First-principles data

Formula, Symmetry, Theory, Calculated min. direct gap [eV], measured
O2Si, Pna21, r²SCAN, 6.47, "O2Si (P42/mnm): optical gap = 8.75 eV (single crystal, 290 K, optical absorption threshold)"
Mo2O8Sn, C2, HSE, 3.50, -
AlCsO2, I41/amd, r²SCAN, 4.42, -
In6TeO12, R-3, HSE, 2.87, -